La2RuCuSb4 (P-4m2), -0.5% biaxial strain in the (100) plane
functional: PBE
lattice constant c: 10.19 Å
density: 7.607 g/cm³
mean distance to the nearest neighbour: 2.948 Å
shortest distance from Sb to its first shell of neighbours: 2.649 Å
longest distance from Sb to its first shell of neighbours: 3.410 Å
strain normal to the (100) plane: 0.501 %

Al3Cu3Ni2 (C2/m, No. 12), (010) biaxial strain, ε = +3%
functional: r2SCAN
remark: doubtful
lattice constant c: 6.382 Å
longest distance from Ni to its first shell of neighbours: 2.837 Å

AuCoFe2 (P4/mmm, No. 123), (110) biaxial strain, ε = -3%
functional: PBE
remark: doubtful
lattice constant c: 5.450 Å

silica (Ima2, No. 46)
functional: PBEsol
lattice constant c: 5.140 Å
density: 1.827 g/cm³
mean distance to the nearest neighbour: 1.616 Å
shortest distance from Si to its first shell of neighbours: 1.609 Å
longest distance from Si to its first shell of neighbours: 1.624 Å
observed: SiO2 (phase not stated): density 2.65 g/cm³ (crystalline)

MnCoPtNi (Imma)
functional: PBEsol
remark: doubtful
lattice constant c: 5.129 Å
mean distance to the nearest neighbour: 2.564 Å
shortest distance from Pt to its first shell of neighbours: 2.564 Å

hexagonal Mg2Ni (P6222), -0.75% biaxial strain in the (10-10) plane
functional: PBEsol
lattice constant c: 12.97 Å
density: 3.610 g/cm³
mean distance to the nearest neighbour: 2.607 Å
shortest distance from Ni to its first shell of neighbours: 2.551 Å
longest distance from Ni to its first shell of neighbours: 2.659 Å
strain normal to the (10-10) plane: 0.493 %
observed: unstrained Mg2Ni (hexagonal, P6222): a = 5.19, c = 13.22 Å, density 3.43 g/cm³ (calculated from unit cell)

La2ScAlO6 (I4/m), +2% uniaxial strain along [100]
functional: PBEsol
lattice constant c: 7.816 Å
density: 6.181 g/cm³
mean distance to the nearest neighbour: 2.030 Å
shortest distance from Al to its first shell of neighbours: 1.873 Å
longest distance from Al to its first shell of neighbours: 1.941 Å
mean transverse strain: -0.470 %

EuPd2Sn2 (P4/nmm), -0.75% biaxial strain in the (100) plane
functional: PBEsol
lattice constant c: 10.61 Å
density: 9.153 g/cm³
mean distance to the nearest neighbour: 2.772 Å
shortest distance from Eu to its first shell of neighbours: 3.425 Å
longest distance from Eu to its first shell of neighbours: 3.551 Å
strain normal to the (100) plane: 0.833 %
observed: unstrained EuPd2Sn2 (P4/nmm): a = 4.624, c = 10.458 Å (single crystal, single-crystal X-ray diffraction)

ordered Cd0.4Zn0.6S (R3m, No. 160), (11-20) biaxial strain, ε = -2%
functional: PBEsol
lattice constant c: 47.57 Å
density: 4.607 g/cm³
mean distance to the nearest neighbour: 2.338 Å
shortest distance from Zn to its first shell of neighbours: 2.294 Å
longest distance from Zn to its first shell of neighbours: 2.363 Å
strain normal to the (11-20) plane: 2.149 %

PbSiGe2 (P-4m2), -1.2% uniaxial strain along [100]
functional: PBEsol
lattice constant c: 6.044 Å
density: 6.149 g/cm³
mean distance to the nearest neighbour: 2.501 Å
shortest distance from Si to its first shell of neighbours: 2.438 Å
longest distance from Si to its first shell of neighbours: 2.450 Å
mean transverse strain: 0.376 %

FeMn (P4/mmm, No. 123), (100) biaxial strain, ε = -4.5%
functional: PBEsol
remark: doubtful
lattice constant c: 3.275 Å
density: 9.693 g/cm³
mean distance to the nearest neighbour: 2.316 Å
shortest distance from Mn to its first shell of neighbours: 2.316 Å
longest distance from Mn to its first shell of neighbours: 2.503 Å
strain normal to the (100) plane: 3.223 %

Al2GaP3 (I-4m2, No. 119), (100) biaxial strain, ε = +1%
functional: PBEsol
lattice constant c: 16.53 Å
density: 2.905 g/cm³
mean distance to the nearest neighbour: 2.370 Å
shortest distance from Al to its first shell of neighbours: 2.370 Å
longest distance from Al to its first shell of neighbours: 2.383 Å
strain normal to the (100) plane: -0.594 %

InB3N2P2 (P-6m2, No. 187)
functional: rev-vdW-DF2
remark: doubtful
lattice constant c: 13.41 Å

barium calcium tungstate (I4/m, No. 87), (110) biaxial strain, ε = +1.2%
functional: PBEsol
lattice constant c: 8.531 Å
density: 6.649 g/cm³
mean distance to the nearest neighbour: 2.134 Å
shortest distance from O to its first shell of neighbours: 1.925 Å
longest distance from O to its first shell of neighbours: 1.945 Å
strain normal to the (110) plane: -0.722 %
observed: unstrained Ba2CaWO6 (I4/m): a = 5.93, c = 8.397 Å (diffraction)

copper(I) chloride (I41/amd, No. 141)
functional: PBEsol
remark: doubtful
lattice constant c: 8.836 Å

TiCa2GeN4 (I-4, No. 82), [100] axis strained uniaxially by -1%
functional: PBEsol
lattice constant c: 7.529 Å
density: 3.938 g/cm³
mean distance to the nearest neighbour: 2.003 Å
shortest distance from Ge to its first shell of neighbours: 1.872 Å
longest distance from Ge to its first shell of neighbours: 1.880 Å
mean transverse strain: -0.024 %